Crystal	Symmetry	Case	Method	Remark	Result	lab value
Al2TeSe	R3m	-	PBE+D3(BJ)	doubtful	conduction-band effective mass 0.40 m0	-
2H-NbLiS2	P63/mmc	at 2 GPa	MACE-MPA-0 (machine-learned potential)	-	mean atomic volume 16 Å³/atom	NbLiS2 (P63/mmc) at ambient pressure: volume 15.49 Å³/atom (diffraction)
ZnSn2CdO4	Imm2	at 3 GPa	rev-vdW-DF2	-	mean atomic volume 16 Å³/atom	-
Na6GeS	P-6m2	at 2 GPa	PBE	-	mean atomic volume 24 Å³/atom	-
SnZrHf2O8	Pmm2	-	rSCAN	doubtful	directionally averaged hole effective mass (harmonic mean) 1.504 m0	-
half-Heusler TaFeSb	F-43m	-1% biaxial strain in the (001) plane	PBEsol	-	mean atomic volume 17 Å³/atom	-
ordered Ta0.5Nb0.5Mo	C2/m	-	revTPSS	-	density of states within about 0.2 eV of the Fermi energy 0.652 states/eV per atom; ⟨v_F⟩ 6.646 10⁵ m/s	-
TiZrPb2O6	I4/m	-1.5% biaxial strain in the (001) plane	PBEsol	doubtful	directionally averaged hole effective mass (harmonic mean) 0.449 m0	-